Calculated properties

Formula	Symmetry	Case	Theory	Remark	Result	experiment
NaLi(BF4)2	Pmma	-	r²SCAN	-	volume 12 Å³ per atom	-
hexagonal InZrS2	P-6m2	-	r²SCAN	the magnetic order is undecided	net magnetic moment 0.1 μB per atom	-
MgGeO3	R-3c	-	HSE06	-	calculated least direct gap 4.83 eV; density 5.13 g/cm³; energy above competing phases 158 meV/atom	MgGeO3 (Pbca): optical gap 5.68 eV (polycrystal, 295 K, diffuse reflectance); MgGeO3 (ilmenite, R-3): density 4.97 g/cm³
orthorhombic TiRhAu2	Pmmn	-	r²SCAN	-	density 14.29 g/cm³; cohesive energy 4.67 eV/atom; states at Fermi level 0.689 per eV per atom	-
LiVP	P4/nmm	-	PBEsol	-	density 3.50 g/cm³; states at Fermi level 0.51 per eV per atom	-
KNaNb2O6	R3	-	HSE06	-	calculated least direct gap 3.78 eV	-
tetragonal Li2Cd3SnSb4	P4/mmm	-	r2SCAN, for the best-conducting or the mean polarisation	-	energy of the lowest plasmon for the best-conducting or the mean polarisation 13.24 eV	-
monoclinic LaV3O9	P2_1/m	-	r²SCAN	-	volume 13 Å³ per atom	-
cubic HfTi3Os4	Im-3m	-	r²SCAN	-	volume 15 Å³ per atom	-
CdSb2S3I2	C2/m	-	r2SCAN+rVV10	-	volume 30 Å³ per atom	-
B1 scandium monosulphide	-	-	PBEsol	-	phonon-limited resistivity at 300 K along the best direction 25.60 μΩ cm; ratio of the highest to the lowest resistivity by direction 1.00; phonon-limited resistivity at 77 K by Ziman's formula 3.96 μΩ cm; rise of the phonon-limited resistivity with temperature at 300 K 0.36 % per K; Drude lifetime of the electrons at 300 K 4.1 fs; plasma energy in PBEsol 6.81 eV	-
orthorhombic strontium cerium oxide	-	-	r²SCAN	-	electronic permittivity by r2SCAN 4.76	-
triclinic HgC2O2F3	P-1	-	r2SCAN+rVV10	-	net magnetic moment 0.0 μB per atom	-
orthorhombic LiNb2O4	Pmma	-	r²SCAN	-	density 5.43 g/cm³; energy above competing phases 107 meV/atom; cohesive energy 6.27 eV/atom; states at Fermi level 0.23 per eV per atom	-
RbAlTe2	I4/mcm	carriers: electrons	PBEsol, with HSE06's band energies	-	electron mobility from full matrix elements, along the best axis 120 cm²/(V s); electron mobility in the basal plane, where the crystal is tetragonal, trigonal or hexagonal 100 cm²/(V s); electron mobility along c 120 cm²/(V s); weighted electron mobility, the mobility times the density-of-states mass to the power 3/2 23 cm²/(V s); momentum relaxation time of electrons 23 fs; size of the Seebeck coefficient with 10¹⁸ electrons per cm³, by that model 350 μV/K	-
trigonal Li2Mg5Ge2Te8	P-3m1	-	G0W0@r2SCAN	-	calculated excess of the least direct gap over the band gap by G0W0, before the exciton 0.21 eV	-
hexagonal VAlB4	P6/mmm	-	r²SCAN	-	net magnetic moment 0.0 μB per atom	-
rhombohedral Li4MgSeS2	R-3m	temperature: 300, bands: hse06, carriers: holes, doping: 19	perturbation theory (r2SCAN)	-	electronic permittivity, as AMSET was given it 4.2	-
cubic SnF3	Fm-3m	-	r2SCAN+rVV10	-	density 3.58 g/cm³; energy above competing phases 64 meV/atom; cohesive energy 4.11 eV/atom	-
orthorhombic CaIrIn4	Pmma	-	PBEsol	-	mean linear thermal expansion at 300 K in the full quasi-harmonic approximation by PBEsol 15.1 10⁻⁶/K; share of the other modes' expansion at 300 K that stiffening modes cancel, by PBEsol 0.0 %	-
orthorhombic Cs2PdS2	Immm	-	r2SCAN+rVV10	-	largest Brillouin figure n⁷p²/ρv 1013.3 10⁻⁹ m² s/kg; change of the mean refractive index with pressure 19.26 10⁻³ per GPa; largest stress-optic coefficient 34.3 per TPa; largest acousto-optic figure of merit for longitudinal sound 38.48 10⁻¹⁵ s³/kg	-
SrHg2GeF6	Fm-3m	-	r²SCAN	-	mass of the electrons' large polaron 0.970 mₑ; Fröhlich coupling α of the electrons 3.37; binding of the electrons' large polaron 110.6 meV; Fröhlich coupling α of the holes 9.00; mean energy of the longitudinal polar phonons 31 meV; electronic permittivity behind the polarons 3.14	-
PdTe3Se2	P-3m1	-	r2SCAN+rVV10, for the best-conducting or the mean polarisation	-	energy of the lowest plasmon for the best-conducting or the mean polarisation 19.14 eV	-
tetragonal RbAlS8	I-4	-	r2SCAN+rVV10	-	calculated least direct gap 2.40 eV	-